First-principles data

formula	symmetry	case	experiment	functional	remark	largest single-site spin moment (m_max) [μB]
Hf₃SSe₅	P3m1	neutral vacant S site (Va_S), cell size N_atoms = 63	-	r2SCAN+rVV10	-	0.000
huebnerite manganese(II) tungstate(001) surface	-	5.0 Å thick film	-	PBEsol	-	4.324
Fe3Pt	-	(111) film, about 9 Å thick, with Cu for the outermost Fe	-	PBE	-	2.849
NiWO4	P2/c	(001) surface, 4.9 Å film	-	PBEsol	not the ground state	1.438
NaLiCr2O4	P-1	-	-	revPBE	-	2.626
Y2Ru2O7	Fd-3m	-	ordered moment 1.36 μB (cubic pyrochlore, for Ru, neutron powder diffraction)	HSE06	-	1.221
calcite-type gallium borate	-	substitutional Ge on the B site (Ge_B), 1 of 8 replaced	-	r2SCAN	doubtful	0.131
spinel cadmium chromium selenide	Fd-3m	-	-	PBEsol	-	2.821